Task: estimate the r2SCAN result for AgZn3InS5 (P1).
Answer: calculated E_g 1.73 eV

Q: What does HSE06 give for RuSi31 (Cm)?
A: The calculated E_g is 1.32 eV.

Q: What does r2SCAN give for ordered W0.4Mo0.6 (I4/mmm)?
A: The calculated E_g is 0.00 eV.

Q: What does r2SCAN give for HfNb7Si8O32 (I-42m)?
A: The calculated E_g is 0.94 eV.

Task: estimate the r2SCAN+rVV10 result for La3As2Se (Immm).
Answer: calculated E_g 0.00 eV

Task: estimate the HSE06 result for BaLa2O4 (Fd-3m).
Answer: calculated E_g 4.86 eV

Q: What does HSE06 give for Ba4CoNbO8 (Cmmm)?
A: The calculated E_g is 3.09 eV.

Q: What does HSE06 give for Y2Ge2O7 (yttrium digermanate) (P43212)?
A: The calculated E_g is 5.87 eV.

Task: estimate the r2SCAN result for Hf7N8 (P-1).
Answer: calculated E_g 0.00 eV

Task: estimate the DD-r2SCANH with spin-orbit coupling result for BaCu2SnS4 (barium copper tin sulfide) (P3121).
Answer: calculated E_g 1.59 eV
When it is measured, the band gap is 1.88 eV (UV-vis diffuse reflectance).

Q: What does optB86b-vdW give for Rb2Pt2Ge (R-3m)?
A: The calculated E_g is 0.00 eV.

Task: estimate the GW (G₀W₀@HSE06) result for Hg2CdTe3 (Cc) (start: HSE06).
Answer: calculated E_g 0.55 eV